compound; space group; case; method; remark; result; experiment
Ca2VN3; C2/c; (010) surface; r²SCAN; -; molecular NH₃ adsorption energy (DFT, r2SCAN) -0.80 eV; -
AsSiTa; P4/nmm; (001) surface; r²SCAN; -; surface energy per unit area 0.93 J/m2; -
BaMgSbF; P4/nmm; -; r²SCAN+rVV10; -; "modulus of elasticity in shear 27 GPa; Young modulus 67 GPa"; -
Fe2Co3Ga; P-3m1; -; r²SCAN; -; net magnetic moment μ 1.67 μB per atom; -
BFe; I4₁/amd; -; r²SCAN; -; V/N 8.2 A^3/atom; BFe (Pnma): volume = 8.23 Å³/atom (300 K, diffraction)
MgSc2HfTe6; C2/m; -; r²SCAN+rVV10; -; "modulus of elasticity in shear 23 GPa; Young modulus 55 GPa"; -
Cu₂GaO₄Sc; C2/c; -; HSE06; -; net magnetic moment μ 0.00 μB per atom; -
YTh2GeSi4; Fdd2; (001) surface; RPBE; on the first side of (001), next to Si, Th and Y, at a higher saddle than the lowest, with the bond at 1.29 Å; RPBE transition-state energy for N₂ dissociation 1.32 eV; -